Computed values

Q: What does TPSS give for Ba2AgAuIn (space group Pmmm)?
A: The theoretical band gap E_g is 0.0 eV.

Measurements on IrGe (Pnma) find a volume of 15.37 Å³/atom (diffraction).
Task: estimate the r²SCAN result for IrGe (space group #14).
Answer: cell volume per atom 15 Å³ per atom

Q: What does SevenNet-l3i5 (machine-learned potential) give for LaAuSeSO8 (space group P3m1)?
A: The lowest optical phonon frequency at Γ (imaginary shown as negative) is -87.91 cm⁻¹.

Q: What does HSE06+D3 give for C3H3BrN2O3 (space group #11)?
A: The unit-cell edge length a is 6.837 Å, the unit cell dimension b is 6.388 Å, the lattice parameter c is 7.037 Å, the density ρ is 2.200 g/cm³, the nearest-neighbor distance averaged over all atoms is 1.270 Å and the β (conventional cell) is 106.7 deg.

Q: What does HSE06 give for B2PAs (space group R3m) (-1.2% biaxial strain in the (10-10) plane)?
A: The theoretical band gap E_g is 1.6 eV.

Q: What does r²SCAN+D3(BJ) give for SbS2 (space group #12)?
A: The cell volume per atom is 25 Å³ per atom.

Q: What does r²SCAN give for GaAl3P3As (space group Pm)?
A: The cell volume per atom is 21 Å³ per atom.

Task: estimate the PET-MAD-S 1.6 (machine-learned potential) result for TlSbF8 (space group Amm2).
Answer: formation energy per atom -2.2 eV per atom

Q: What does r²SCAN give for ordered Mg0.25Zn0.75O (space group #8)?
A: The unit-cell edge length a is 11.80 Å, the unit cell dimension b is 3.255 Å, the lattice parameter c is 5.614 Å, the density ρ is 4.981 g/cm³, the nearest-neighbor distance averaged over all atoms is 1.968 Å and the β (conventional cell) is 118.4 deg.

Task: estimate the GGA-PBEsol result for Rb3SiTe3 (space group #12) (in the K3SiTe3 lattice).
Answer: θ_D from elastic constants 154.2 K

Q: What does GGA-PBEsol give for Mo6RhPd (space group Pm-3)?
A: The lowest optical phonon frequency at Γ (imaginary shown as negative) is 110.9 cm⁻¹.

Q: What does GGA-PBEsol give for MgZrCoIn (space group P42/mmc)?
A: The density ρ is 6.941 g/cm³ and the nearest-neighbor distance averaged over all atoms is 2.835 Å.

Q: What does WC give for PdPtCu2O4 (space group #10) ([001] axis strained uniaxially by -3%)?
A: The electronic density of states near the Fermi level (within about 0.2 eV) is 0.653 states/eV per atom.

In the lab, ZnS (phase not stated) shows an electron mass of 0.28 m_e (300 K).
Task: estimate the r²SCAN result for zinc(II) sulfide (space group #156).
Answer: electron effective mass m* 0.20 mₑ

Q: What does r²SCAN give for sodium cyanide (space group #160)?
A: The electron effective mass m* is 1.01 mₑ.

Task: estimate the HSE06 result for LuIrFeB2 (space group I-4m2).
Answer: formation energy per atom -0.4 eV per atom

Task: estimate the GGA-PBEsol result for Hf3CoNi2Si3 (space group #156) ([0001] axis strained uniaxially by +3%).
Answer: theoretical band gap E_g 0.0 eV

Task: estimate the r²SCAN+SOC result for Sc5MnPd4 (space group #123).
Answer: electronic density of states near the Fermi level (within about 0.2 eV) 0.777 states/eV per atom, max. atomic spin moment m_s 3.761 Bohr magnetons and maximum absolute m_orb over all atomic sites 0.007 Bohr magnetons

Task: estimate the r²SCAN result for InTlF6 (space group R-3) (on the lattice of BiTlF6).
Answer: electron effective mass m* 0.51 mₑ

Q: What does HSE06+D3(BJ) give for MgSnZn2O4 (space group #44)?
A: The theoretical E_g^dir is 2.721 eV.

Q: What does optPBE-vdW give for Hf3RhFe2Al3 (space group #189)?
A: The electronic density of states near the Fermi level (within about 0.2 eV) is 0.816 states/eV per atom.

Q: What does LDA give for C28H12F4N4O2S2 (space group #2) (P = 1 GPa) (remark: doubtful: the gap is so narrow that the bands may be inverted)?
A: The electron effective mass m* is 1.46 mₑ.

Task: estimate the HSE06 result for MgZrCuRh (space group P-42m).
Answer: electronic density of states near the Fermi level (within about 0.4 eV) 0.508 states/eV per atom

Q: What does LDA give for ZrPtSe2Te2 (space group #164)?
A: The electronic density of states near the Fermi level (within about 0.2 eV) is 0.316 states/eV per atom.

Task: estimate the GW (G₀W₀@HSE06) result for Mg2AgAlTe4 (space group I-42m).
Answer: theoretical E_g^dir 3.168 eV

Q: What does PET-MAD-S 1.6 (machine-learned potential) give for ordered Sr2PCl0.5I0.5 (space group #166)?
A: The elastic constant C44 is 19.09 GPa, the Poisson's ratio (Hill) is 0.238, the v_L (polycrystal) is 3.961 km/s, the aggregate shear-wave velocity V_S is 2.322 km/s and the θ_D from elastic constants is 240.5 K.

Experimentally, Sc2O3 (Ia-3) has a formation enthalpy of -455.4 kcal/mol, or -3.95 eV/atom (298 K).
Task: estimate the LDA result for scandium(III) oxide (space group #148).
Answer: formation energy per atom -3.9 eV per atom

Q: What does GGA-PBEsol give for LiMgPdSn-type CrFeCoGe ((001) in-plane biaxial strain of -0.8%)?
A: The electronic density of states near the Fermi level (within about 0.2 eV) is 0.740 states/eV per atom, the Fermi velocity averaged over the Fermi surface is 1.369 10⁵ m/s, the near-E_F spin polarization is 98.33 %, the max. atomic spin moment m_s is 1.688 Bohr magnetons, the spin-orbit-induced magnetic anisotropy energy (positive for an easy axis) is 0.011 meV/atom and the magnetocrystalline anisotropy energy density (positive for an easy axis) is 0.162 MJ/m³.

Task: estimate the r²SCAN+rVV10 result for PdWS2Se2 (space group #164).
Answer: density ρ 7.176 g/cm³, nearest-neighbor distance averaged over all atoms 2.465 Å, unit-cell edge length a 3.434 Å, lattice parameter c 11.61 Å and mean bond length between the Pd site and its 6 nearest neighbours 2.373 Å

Q: What does GGA-PBEsol give for NbW6Al (space group #123)?
A: The theoretical band gap E_g is 0.0 eV.

Task: estimate the BLYP result for TaIrP (space group #62).
Answer: electronic density of states near the Fermi level (within about 0.4 eV) 0.649 states/eV per atom

Task: estimate the AM05 result for MgLa2CoAg (space group #123).
Answer: electronic density of states near the Fermi level (within about 0.2 eV) 0.652 states/eV per atom